DFT results

With r²SCAN+rVV10, we obtain for niobium pentoxide (C2/c, #15) a volume of 9.8 Å³/atom. Experimentally, Nb2O5 (I4/mmm) has a volume of 14.29 Å³/atom (diffraction). Calculations on Rh2Pt3Zn3 (Pmmm, #47) with r2SCAN meta-GGA yield a total magnetic moment per atom of 0.00 Bohr magnetons per atom. Calculations on Ca3TiO5 (P2_1/c, #14) (treated as non-magnetic) with r2SCAN meta-GGA yield a volume of 12.9 Å³/atom. Calculations on NbCr4C3 (R-3m, #166) with r2SCAN meta-GGA yield a mass per unit volume of 6.27 g/cm^3, an energy above the convex hull of competing phases of 41 meV atom⁻¹, an energy of cohesion of 5.53 eV/atom and a density of states at the Fermi level of 0.22 per eV per atom. With r²SCAN+rVV10, we obtain for Ac3MgAgAs4 (R3m, #160) a calculated energy gap of 0.27 eV. With r²SCAN+U+rVV10, we obtain for Bi2FePdO6 (Pm, #6) a calculated minimum direct band gap of 0.91 eV. Calculations on Tl5PbSi3 (R3m) with r2SCAN meta-GGA yield an enthalpy of formation of 0.32 eV/atom. With r²SCAN+DMFT at 600 K, we obtain for Rh3V2O10 (P2_1/c, #14) (double counting: following, bands: r2scan, kelvin: 600) a magnetic-ion contribution to the states at the poorer edge of the DMFT gap (0 if there is no gap or a wide band sets it) of 0.00 %. With PBEsol+DMFT at 600 K with a fixed double counting, we obtain for Cr6TcOs (Pm-3) (double counting: fixed, kelvin: 600) a magnetic-ion contribution to the states at the poorer edge of the DMFT gap (0 if there is no gap or a wide band sets it) of 0.00 %. Calculations on AgFeO(SeO3) (P2_1/c, #14) with r²SCAN+U+rVV10 yield a maximum local magnetic moment of 3.90 μB, a magnetization of 0.00 T and an energy advantage of parallel spin alignment over the best alternative arrangement of -99.6 meV per magnetic atom. Calculations on Y2IrO5 (C2/c, #15) with r2SCAN meta-GGA yield a mass per unit volume of 7.87 g/cm^3, an energy above the convex hull of competing phases of 79 meV atom⁻¹ and an energy of cohesion of 6.41 eV/atom. Calculations on Pa2AlC2 (I4/mmm, #139) with DFT (PBEsol) yield a B_0 of 163 GPa. With r2SCAN meta-GGA, we obtain for hollandite BaRu6O12 (P4/n, #85) an enthalpy of formation of -1.37 eV/atom. Calculations on MgBO2F (Pbca) with DD-r²SCANH yield a lowest direct band-to-band transition energy minus band gap in DD-r2SCANH of 0.27 eV. Calculations on SiAs2Se5 (C2/m, #12) with r2SCAN meta-GGA yield an enthalpy of formation of -0.25 eV/atom. Calculations on HoCCl6 (P6_3/m, #176) with r²SCAN+rVV10 (remark: 4f moments left out) yield a total magnetic moment per atom of 0.00 Bohr magnetons per atom.